crystal, space group, system, functional, remark, calculated band gap [eV], experimental value
rhombohedral Cd3S2Te2Zn, No. 160, "+1% biaxial strain in the (0001) plane, other dimensions held", HSE06, -, 1.0, -
Sc4PtNi2Sn, R-3m, -, HSE06, -, 0.0, -
trigonal MoNb2ReTe8, No. 156, -, HSE06, -, 0.0, -
Hf2Ir2Co2InGa, P-4m2, -, LDA, -, 0.0, -
orthorhombic Al3Co4Ge, No. 47, -1% uniaxial strain along [001], PBEsol+DMFT, -, 0.0, -
orthorhombic PdPt2Ta, No. 59, -0.8% biaxial strain in the (001) plane, vdW-DF-C09, -, 0.0, -
monoclinic Ag2Co2Ru3, No. 8, -, HSEsol, doubtful: it relaxed to a cell whose proportions differ from the given one's by over 8%, 0.0, -
tetragonal HfIr3Y2, No. 123, -, HSE06, -, 0.0, -
trigonal Bi2NaPb2Rb, No. 156, on the lattice of RbNaPb2Sb2, r2SCAN+SOC, -, 0.0, -
orthorhombic AlGaYZn2, No. 17, -, r2SCAN, -, 0.0, -
1T-CrTe2, No. 164, -, TPSS, -, 0.0, -
Na2IrF6, P-31m, at 5 GPa, HISS, -, 3.2, -
orthorhombic CaCuO2, No. 59, -, r2SCAN, -, 0.5, CaCuO2 (P4/mmm): band gap = 1.5 eV
monoclinic As2Ca3MgN2Zn2, No. 6, -, TASK, -, 1.5, -
tetragonal Cu2TiZn, No. 123, on the lattice of MnCu2Zn, HSE06, -, 0.0, -
tetragonal Mn8Sn, No. 139, -1% uniaxial strain along [001], HSE06, -, 0.0, -
hexagonal CuLaSe2, No. 194, -, HSE06, -, 2.9, -
DyPtPb, F-43m, -, HSE06, not the ground state, 0.0, -
Hf5Cd3, P4/mmm, -, r2SCAN, -, 0.0, -
rhombohedral As2Ga4In3P5, No. 160, -, TASK, -, 1.2, -
B20 RuGe, P213, -, MS1, -, 0.3, "band gap = 0.15 eV (B20 cubic, ceramic, electrical resistivity)"
monoclinic CuI4In, No. 12, at 8 GPa, HSE06, -, 0.2, -
trigonal S3SeSn3Te2, No. 156, -, HSEsol, -, 0.0, -
tetragonal Co4Fe3Si, No. 123, -, TM, -, 0.0, -